DFT results

WC predicts that cubic ZnLi (Pm-3m) has a mean atomic volume of 14.2 Å³ per atom. Measurements on ZnLi (Fd-3m) find a volume of 15.14 Å³/atom (diffraction).
PET-OMAD-S (machine-learned potential) gives monoclinic GeSiN2O (Cm) (-2.4% uniaxial strain along [001]) a strain-induced change in total energy of 6.023 meV per atom and an applied uniaxial stress (σ > 0 for tension) of -6.127 GPa.